Simulation summary

Calculations on NpAu₂Si₂ [I4/mmm] with DFT-r2SCAN yield a largest atomic magnetic moment of 3.84 Bohr magnetons, a magnetisation μ_0M of 0.00 T, an absolute DOS spin polarization at E_F of 0.0 % and a ferromagnetic stabilization energy relative to the lowest competing magnetic order of -8 meV per magnetic atom.
With DFT-r2SCAN, we obtain for a (010)-oriented CrB-type NdPt surface an E_vac − E_F of 2.7 eV.
With DFT-HSE06, we obtain for spinel CdIn₂O₄ a computed minimum direct band gap of 2.65 eV.
Experiment gives SrFeO3 (Pm-3m) a highest zone-centre phonon of 559 cm⁻¹ (cubic perovskite, 300 K, far-infrared ellipsometry). Calculations on cubic perovskite SrFeO₃ [Pm3̄m] with r2SCAN+U, harmonic yield a lowest ω_opt(Γ) (r2SCAN+U, < 0 if imaginary) of 164 cm⁻¹, a r2SCAN+U wavenumber of the highest optical mode at Γ excluding the non-analytical term of 542 cm⁻¹, a lowest phonon frequency at cell-doubling wave vectors (r2SCAN+U, negative if imaginary) of 78 cm⁻¹, an imaginary soft-mode frequency from r2SCAN with a Hubbard U correction (most negative value, 0 if none) of 0 cm⁻¹, a maximum phonon frequency (r2SCAN+U) of 565 cm⁻¹ and a r²SCAN+U mean phonon frequency ⟨ω⟩ of 286 cm⁻¹.
Calculations on 1.04 µm of AlAs, doped to 5e15 cm⁻³ with diode avalanche simulation with ionisation coefficients from HSE06-matched PBE bands and PBE phonons yield a V_BR of 48.4 V.
With VASP (PBEsol), we obtain for a solid solution of 50 mol% GaN in AlN, Mg-doped at a level of 10^15 cm⁻³, after growth at 1400 °C with anion share 1 an acceptor depth of 0.235 eV.
Calculations on the cation-first AlSb-on-AlGa₃Sb₄ heterojunction at a strain of −1.6% with VASP (PBE) (remark: positive if it keeps its carrier in the second material) yield a valence band offset of 0.258 eV and a conduction-band offset ΔE_c of 0.375 eV.
Calculations on CaMn₂O₅ [C2/m] with r2SCAN+U yield an average volume per atom of 11 Å3/atom.
Calculations on RhTe₂ [Pa3̄] with DFT-r2SCAN yield a magnetization M of 0.0 μB per atom.
With DFT-r2SCAN, we obtain for a H interstitial defect in LaPd₅ [P6/mmm] a H binding energy (one added atom) of 0.21 eV, a relaxation volume of one H interstitial of -3.2 Å^3 and a change in the cell's net magnetic moment due to a single hydrogen interstitial of 0.00 Bohr magnetons.
Calculations on CsYCdTe₃ [Cmcm] with DFT-HSE06 yield a computed minimum direct band gap of 2.31 eV.
Calculations on Si, doped with 10^20.02 cm⁻³ B, grown at 775 °C with HSE (25% exact exchange in Si, 33% in Ge) defect energies with mass action (remark: an upper limit) yield a log10 of the compensating charge concentration in cm⁻³ of 12.
Calculations on KHf₂Se₄ [P2/m] with DFT-PBE yield an E_f of -1.4 eV per atom.
With our DFT code (PBEsol), we obtain for ZrO2: monoclinic ZrO2 with 1 N and 3 H added, and 2 O removed, in charge state +2, structure f9fa1b an energy referenced to the starting point of -0.62 eV.
Calculations on Mg4PtO6 [C2/m] with DFT-r2SCAN yield an E_f of -2.3 eV per atom.
With DFT-r2SCAN, we obtain for Na₂Y(CO₃)₂(OH) [C2/c] a position of the hole polaron level relative to the valence band edge of 2.91 eV and a hole self-trapping energy of 1.30 eV.
With DFT-PBE, we obtain for a (210)-oriented CeOs₃ surface [Pm3̄m] (different surface termination) a surface formation energy of 1.1 J m-2.
When Ba(N3)2 (P21/m) is measured, the density is 3.22 g/cm³. With DFT-r2SCAN, we obtain for Ba(N₃)₂ [P2₁/m] a density of 3.23 g/cc, an energy relative to competing phases of 61 meV/atom and a cohesive energy of the solid of 4.63 eV per atom.
Calculations on LuCuS₂ [P3m1] with DFT-r2SCAN yield a G-modulus of 40 GPa and an elastic modulus of 103 GPa.
Calculations on GaN: GaN with 1 O added, and 1 Ga and 1 N removed, in charge state −1, structure 405e11 with our DFT code (PBEsol) yield an energy referenced to the starting point of 3.04 eV.
Calculations on TlOCl [Pmmn] with DFT-HSE06 yield a computed minimum direct band gap of 2.20 eV.
With our DFT code (PBE), we obtain for the VN/HfO₂ (2.1 nm)/SiO₂ (0.7 nm) stack with 1 Sc in the cap plane, 3 vacancies in the oxygen plane and 4 vacancies in the contact plane a gate voltage at threshold of 0.0573 V, a log10 of the gate leakage current density of -4.13 A/cm², a channel charge density of 9.59 10¹²/cm², an EWF of 4.27 eV and an interface separation work (W_sep) of 7.32 J m-2.
Calculations on Nd2ZnTiO6 [P21/c] with DFT-r2SCAN yield a density of 6.85 g/cc and an energy relative to competing phases of 0 meV/atom.
Calculations on K₂Te₂S [Cc] with DFT-r2SCAN yield a density of 3.53 g/cc, an energy relative to competing phases of 28 meV/atom and a cohesive energy of the solid of 2.73 eV per atom.
Measurements on TiNiSi (Pnma) find a volume of 13.19 Å³/atom (diffraction). With DFT-r2SCAN, we obtain for orthorhombic TiNiSi an average volume per atom of 13 Å3/atom.
Calculations on PdPbBi₂ [P4/nmm] with DFT-r2SCAN yield an average volume per atom of 27 Å3/atom.
As measured, Ca(N3)2 (Fddd) has a formation enthalpy of 3.5 kcal/mol (298 K). With DFT-r2SCAN, we obtain for Ca(N₃)₂ [Fddd] an E_f of -0.2 eV per atom.
Calculations on the AlN/GaN heterostructure at +0% strain (TiN gate, 13 ML barrier, In in layer 6 of the channel) with our DFT code (LDA) (remark: planes in order from the GaN) yield a sheet carrier concentration of 29.9 10¹²/cm², a φ_b,mean of 1.89 eV, a buckling of the flattest nitride plane of 0.54 angstrom, a depth of the two-dimensional electron gas of 11.1 angstrom and a subband spacing of 0.638 eV.
With DFT-r2SCAN, we obtain for a (331)-oriented MgPtAs surface [F4̄3m] a surface formation energy of 0.9 J m-2.
Calculations on BaPbTeO₆ [P312] with r2SCAN+rVV10 yield an average volume per atom of 16 Å3/atom.
With r2SCAN+rVV10, we obtain for the (110) surface of IrCuAs4 [P2/m] a surface formation energy of 0.8 J m-2.
With DFT-r2SCAN, we obtain for Li₂Ni₂O₃ [R3̄m] an average volume per atom of 8 Å3/atom.